{"formula": "Ti₃Mo₄", "sg": "I4/mmm, No. 139", "case": "ε_biax = +1.6% in the (001) plane", "xc": "HSEsol", "V/N [Å³ per atom]": 16}
{"formula": "TaNbZn4Tl2", "sg": "P4/mmm", "case": "+0.5% biaxial strain in the (110) plane", "xc": "PBEsol", "V/N [Å³ per atom]": 17}
{"formula": "Mo₃Ir₄Co", "sg": "Cmm2, No. 35", "xc": "MACE-MPA-0 (machine-learned potential)", "remark": "without LO-TO splitting", "highest-frequency Γ mode without LO–TO splitting [cm-1]": 171}
{"formula": "LaSH", "sg": "P6̄m2, No. 187", "xc": "HSE06", "computed energy gap [eV]": 2.9}
{"formula": "HgF", "sg": "I4/mmm, No. 139", "xc": "HSEsol", "computed min. direct gap [eV]": 3.601, "hole effective mass (harmonic mean over directions) [mₑ]": 2.786}
{"formula": "karrooite (MgTi₂O₅)", "xc": "PET-OMAD-S (machine-learned potential)", "V/N [Å³ per atom]": 11, "measured": "volume = 11.37 Å³/atom (diffraction)"}
{"formula": "chalcopyrite AgAlS2", "sg": "I-42d", "xc": "r2SCAN", "transverse elastic wave velocity in the polycrystal [km s⁻¹]": 2.292, "ΘD (elastic) [K]": 278.1}
{"formula": "Sb₂SO₆", "sg": "Ccce, No. 68", "xc": "HSE06", "computed energy gap [eV]": 2.8}
{"formula": "ordered KGeAs₀.₅Sb₀.₂₅P₀.₂₅", "sg": "Cm, No. 8", "xc": "r2SCAN", "mass density [g/cm³]": 3.711, "mean NN distance [angstrom]": 2.796, "cell length a [angstrom]": 25.98, "b-axis length [angstrom]": 3.930, "cell length c [angstrom]": 6.806, "conventional-cell β [deg]": 105.1}
{"formula": "NbW6Al", "sg": "P4/mmm", "xc": "r2SCAN", "V/N [Å³ per atom]": 16}
{"formula": "MoZrCSi", "sg": "R3m", "case": "at 3 GPa", "xc": "vdW-DF", "electronic density of states near the Fermi level (within about 0.2 eV) [states/eV per atom]": 0.358, "average vF [10⁵ m/s]": 2.833}
{"formula": "Mg₆MnAs₂", "sg": "P6̄2m, No. 189", "case": "P6̄2m chemical order, 42% hetero-pairs", "xc": "HSE06", "remark": "not the ground state; doubtful: it includes the strain energy of another functional's geometry", "ΔHf [eV/atom]": -0.2}
{"formula": "Tl₂VSCl₅", "sg": "I4mm, No. 107", "case": "ε_biax = +3% in the (001) plane", "xc": "PBEsol", "V/N [Å³ per atom]": 24}
{"formula": "Ba₄Pd₄Li₃CdZn₄", "sg": "R3m, No. 160", "xc": "r2SCAN", "electronic density of states near the Fermi level (within about 0.4 eV) [states/eV per atom]": 0.523, "Voigt–Reuss–Hill shear modulus [GPa]": 13.69, "polycrystalline Young's modulus (Hill) [GPa]": 36.80, "elastic stiffness coefficient c11 [GPa]": 74.29, "elastic stiffness coefficient c12 [GPa]": 41.17, "elastic stiffness coefficient c13 [GPa]": 23.40}
{"formula": "RbZnAuTe2", "sg": "Cmme", "case": "+2.4% biaxial strain in the (010) plane", "xc": "HSE06", "computed energy gap [eV]": 2.0}
{"formula": "AlB₅N₃P₃", "sg": "Cm, No. 8", "xc": "PBEsol", "electronic density of states near the Fermi level (within about 0.4 eV) [states/eV per atom]": 0.137}
{"formula": "RuCo₂Pt₄Ni", "sg": "P2/m, No. 10", "xc": "r2SCAN", "net magnetization [μ_B/atom]": 0.8}
{"formula": "WSeTe", "sg": "C2/m, No. 12", "case": "C2/m chemical order, 65% hetero-pairs", "xc": "HSE06+D3(BJ)", "computed energy gap [eV]": 1.4}
{"formula": "Te2O2SeS", "sg": "Pm", "case": "-1% biaxial strain in the (001) plane", "xc": "r2SCAN+D3(BJ)", "computed energy gap [eV]": 1.7}
{"formula": "Ti2MoAl", "sg": "P4/mmm", "xc": "MACE-MPA-0 (machine-learned potential)", "lowest optical-branch frequency at the BZ center (negative for an imaginary mode) [cm-1]": 146.0}
{"formula": "SbCl5", "sg": "P21/c", "case": "at 1 GPa", "xc": "r2SCAN+D4", "V/N [Å³ per atom]": 26, "measured": "SbCl5 (P21/c) at ambient pressure: volume = 27.27 Å³/atom (diffraction)"}
{"formula": "PdCrS4", "sg": "P2/m", "xc": "r2SCAN+rVV10", "ΔHf [eV/atom]": -0.6}
{"formula": "Si₂C₃", "sg": "Imm2, No. 44", "case": "2 GPa", "xc": "GFN1-xTB (tight binding)", "V/N [Å³ per atom]": 10}
{"formula": "NbMoS4", "sg": "R3m", "case": "+4.5% shear strain between [11-20] and [1-100]", "xc": "r2SCAN+D3(BJ)", "electronic density of states near the Fermi level (within about 0.2 eV) [states/eV per atom]": 0.432, "ΔE vs. the undeformed cell [meV/atom]": 8.330, "shear stress σs [GPa]": 3.216}